First-principles data

DFT-PBEsol gives trigonal Mg2CdO3 (space group #156) a volume of 13.3 Å³ per atom.

r²SCAN+rVV10 gives trigonal InAgAsCl (space group #156) a volume of 27.6 Å³ per atom.

rigid-ion Morse (force field) gives orthorhombic SnGeO4 (space group #65) (+1.6% uniaxial strain along [100]) a volume of 10.7 Å³ per atom.

PET-OMat-S (machine-learned potential) predicts that rhombohedral InLiS2 (space group #160) has a volume of 23.4 Å³ per atom. In experiments on InLiS2 (Pna21), the volume is 22.43 Å³/atom (diffraction).